First-principles data

formula & space group & method & remark & highest-frequency Γ mode without LO–TO splitting [cm^-1] & experiment \\
\hline
Rh$_{2}$O$_{3}$(II) & - & r2SCAN & without LO-TO splitting & 662 & - \\
Sr$_{2}$Ni$_{2}$ZrS$_{5}$ & C2/m, no. 12 & r2SCAN & without LO-TO splitting & 339 & - \\
C5H9ErN2O8 & C2221, orthorhombic & r2SCAN+rVV10 & without LO-TO splitting & 3459 & - \\
Ca$_{2}$PtO$_{4}$ & Pbam, no. 55 & r2SCAN & without LO-TO splitting & 604 & - \\
Ba$_{3}$Cu$_{3}$Sc$_{4}$O$_{12}$ & I4/mcm, no. 140 & r2SCAN & without LO-TO splitting & 693 & - \\
Mg$_{2}$GaPN$_{4}$ & Pmn2$_{1}$, no. 31 & r2SCAN & without LO-TO splitting & 934 & - \\
ZnBeSe2 & Cm & r2SCAN & without LO-TO splitting & 512 & - \\
Mg$_{14}$ZnMnO$_{16}$ & Pmmm, no. 47 & r2SCAN+U & without LO-TO splitting & 628 & - \\
CoNiSi$_{4}$ & R$\bar{3}$m, no. 166 & r2SCAN & without LO-TO splitting & 398 & - \\
RuSn$_{2}$ & I4/mcm, no. 140 & r2SCAN & without LO-TO splitting & 229 & - \\
BaO$_{2}$ & Cmce, no. 64 & r2SCAN & has imaginary modes; without LO-TO splitting & 886 & BaO2 (I4/mmm): highest zone-centre phonon = 843 cm⁻¹ (powder, Raman) \\
C$_{4}$H$_{10}$CdCl$_{4}$F$_{6}$N$_{2}$ & C2/c, no. 15 & r2SCAN+rVV10 & without LO-TO splitting & 3203 & - \\
AgRuO$_{3}$ & R$\bar{3}$c, no. 167 & r2SCAN & without LO-TO splitting & 629 & - \\
3C-SrIrO$_{3}$ & - & r2SCAN & without LO-TO splitting & 614 & - \\
Na4RuH6 & R-3c & r2SCAN & without LO-TO splitting & 1677 & - \\
PrFeGe$_{3}$ & I4mm, no. 107 & r2SCAN & without LO-TO splitting & 297 & - \\
ScNi2 & Fd-3m & r2SCAN & without LO-TO splitting & 331 & - \\
huntite (CaMg$_{3}$(CO$_{3}$)$_{4}$) & - & r2SCAN & without LO-TO splitting & 1512 & - \\
ilmenite CoTiO$_{3}$ & - & r2SCAN+U & without LO-TO splitting & 694 & highest zone-centre phonon = 693 cm⁻¹ (ilmenite, single crystal, 300 K, polarized Raman scattering) \\
ZnSnWO6 & P-31c & r2SCAN & without LO-TO splitting & 851 & - \\
rhombohedral Lu$_{6}$UO$_{12}$ & - & r2SCAN & without LO-TO splitting & 734 & - \\
Ba$_{3}$Sc$_{2}$O$_{6}$ & I4/mmm, no. 139 & r2SCAN & without LO-TO splitting & 636 & - \\
FeTi$_{2}$O$_{2}$(PO$_{4}$)$_{2}$ & P2$_{1}$/c, no. 14 & r2SCAN+U & without LO-TO splitting & 1140 & - \\
Cu3NbTe2Se2 & Cmm2 & r2SCAN+rVV10 & without LO-TO splitting & 309 & - \\
NaErP2S6 & P-1 & r2SCAN & without LO-TO splitting & 624 & - \\
Na$_{3}$POS$_{3}$ & Cmc2$_{1}$, no. 36 & r2SCAN & without LO-TO splitting & 1043 & - \\
CuAuSe$_{2}$S$_{2}$ & P2$_{1}$/m, no. 11 & r2SCAN & without LO-TO splitting & 339 & - \\
BaTe$_{3}$S$_{6}$ & Cmc2$_{1}$, no. 36 & r2SCAN+rVV10 & has imaginary modes; without LO-TO splitting & 359 & - \\
Ba2Cu2TeSF2 & P4mm & r2SCAN & has imaginary modes; without LO-TO splitting & 278 & - \\
Ca$_{4}$(CN$_{2}$)N$_{2}$ & Pnma, no. 62 & r2SCAN & without LO-TO splitting & 2051 & highest zone-centre phonon = 1986 cm⁻¹ (powder, IR absorption) \\
Cu$_{6}$CrO$_{8}$ & Pm$\bar{3}$, no. 200 & r2SCAN+U & without LO-TO splitting & 625 & - \\
YBiMg$_{2}$O$_{6}$ & R3, no. 146 & r2SCAN & without LO-TO splitting & 622 & - \\